{"formula": "tetragonal Hg3W", "sg": "I4/mmm", "xc": "SevenNet-l3i5 (machine-learned potential)", "formation energy [eV/atom]": 0.99}
{"formula": "Ca2ZrGeO6", "sg": "Amm2", "xc": "DFT (PBEsol)", "hole mass (harmonic mean over directions) [m_e]": 1.673}
{"formula": "body-centered cubic niobium", "xc": "DFT (PBE)", "density [g/cm³]": 8.523, "mean distance to the nearest neighbour [Å]": 2.865, "lattice constant a [Å]": 3.308, "mean distance from the Nb site to its 8 nearest neighbours [Å]": 2.865, "measured": "density 8.57 g/cm³ (at STP), a = 3.301 Å (bcc, 293 K, hydrogen-free)"}
{"formula": "tetragonal NiPt2Fe", "sg": "P4/mmm", "xc": "PET-OMat-S (machine-learned potential)", "lowest optical phonon at the zone centre (negative if imaginary) [cm⁻¹]": 105.5}
{"formula": "tetragonal NaLiO", "sg": "P4/nmm", "xc": "MACE-MPA-0 (machine-learned potential)", "formation energy [eV/atom]": -1.60}
{"formula": "Y3Cr7B2", "sg": "P63/mmc", "xc": "DFT (PBE)", "lattice constant a [Å]": 5.181, "lattice constant c [Å]": 14.95}
{"formula": "rock-salt strontium selenide", "case": "[001] axis strained uniaxially by +2.4%", "xc": "DFT (PBEsol)", "remark": "doubtful", "mean electron effective mass [m_e]": 0.38}
{"formula": "SrPbZrHfO6", "sg": "I-4", "xc": "DFT (PBE)", "remark": "without LO-TO splitting", "highest zone-center phonon frequency [cm-1]": 775}
{"formula": "trigonal AlB2N3", "sg": "P-3m1", "xc": "PBE+D3(BJ)", "volume [Å³/atom]": 10.8}
{"formula": "orthorhombic In2ClI", "sg": "Amm2", "case": "ε = +1.5% along [010], all other strain components zero", "xc": "rev-vdW-DF2", "hole mass (harmonic mean over directions) [m_e]": 0.330, "energy relative to the unstrained cell [meV/atom]": 0.424, "uniaxial stress, positive in tension [GPa]": 0.356}
{"formula": "monoclinic ZrGeSiO6", "sg": "P2", "case": "under 10 GPa pressure", "xc": "DFT (r2SCAN)", "lattice constant a [Å]": 5.097, "lattice constant b [Å]": 6.123, "lattice constant c [Å]": 5.401, "density [g/cm³]": 3.241, "mean distance to the nearest neighbour [Å]": 1.662, "shortest distance from O to its first shell of neighbours [Å]": 1.583}
{"formula": "hexagonal CrLa2N2O2", "sg": "P-6m2", "case": "under 3 GPa pressure", "xc": "DFT (PBEsol)", "lattice constant a [Å]": 3.410, "lattice constant c [Å]": 9.651, "density [g/cm³]": 6.660, "mean distance to the nearest neighbour [Å]": 2.148}
{"formula": "orthorhombic SiGe", "sg": "Imm2", "case": "under biaxial strain of -0.5% in the (001) plane", "xc": "DFT (PBEsol)", "energy relative to the unstrained cell [meV/atom]": 0.531, "mean in-plane stress, positive in tension [GPa]": -0.750}
{"formula": "1T-tin diselenide", "sg": "P-3m1", "case": "under biaxial strain of +1% in the (0001) plane", "xc": "PET-OMat-S+D3(BJ) (machine-learned potential)", "energy relative to the unstrained cell [meV/atom]": 0.852, "mean in-plane stress, positive in tension [GPa]": 0.432}
{"formula": "dhcp cobalt", "sg": "P63/mmc", "xc": "PW91", "volume [Å³/atom]": 10.9, "measured": "Co (Fm-3m): volume 11.13 Å³/atom (diffraction)"}
{"formula": "orthorhombic lead chloride", "case": "under biaxial strain of +1.5% in the (001) plane", "xc": "PBE0@PBE", "calculated smallest direct gap [eV]": 5.688, "measured": "unstrained PbCl2 (orthorhombic, Pnma): band gap 4.86 eV (5 K, from n=1 and n=2 excitons, assumed hydrogenic, exciton series)"}